Computed values

crystal & space group & functional & volume [A^3/atom] & experiment \\
\hline
Mn$_2$Mo$_3$O$_8$ & P6$_3$mc & r2SCAN+D4 & 11 & volume 11.50 Å³/atom (diffraction) \\
rock-salt YS & - & HSE06 hybrid DFT & 21 & volume 20.65 Å³/atom (diffraction) \\
C15 MgCu$_2$ & - & HSE06 hybrid DFT & 15 & volume 14.42 Å³/atom (diffraction) \\
RbAuI3 & C2/m & DFT (PBE) & 45 & volume 40.85 Å³/atom (295 K, diffraction) \\
K$_2$B$_4$O$_7$ & P-1 & DFT (PBEsol) & 12 & volume 11.92 Å³/atom (diffraction) \\
CeB$_4$ & P4/mbm & HSEsol & 11 & volume 10.64 Å³/atom (diffraction) \\
matlockite-type BiOCl & - & r2SCAN0 & 19 & volume 18.49 Å³/atom (293 K, diffraction) \\
NaCl-type SrSe & - & r2SCAN meta-GGA & 31 & volume 30.23 Å³/atom (diffraction) \\
Na$_2$O$_2$ & P-62m & r2SCAN+D4 & 12 & volume 12.40 Å³/atom (diffraction) \\
Bi4Ge3O12 & I-43d & MS2 & 15 & volume 15.34 Å³/atom (diffraction) \\
Yb$_2$Ni$_{12}$P$_7$ & P-6 & HSE06+D3 & 12 & volume 12.36 Å³/atom (diffraction) \\
LiNO3 & R-3c & DFT-LDA & 9 & - \\
ZrSi2 & Cmcm & r2SCAN-L & 17 & volume 16.79 Å³/atom (diffraction) \\
δ′-LiAl3 & Pm-3m & HSE06+D3 & 15 & - \\
TbInO$_3$ & P6$_3$cm & MS2 & 14 & volume 14.14 Å³/atom (273 K, diffraction) \\
Heusler Ni$_2$VSn & Fm-3m & revPBE & 14 & volume 13.74 Å³/atom (diffraction) \\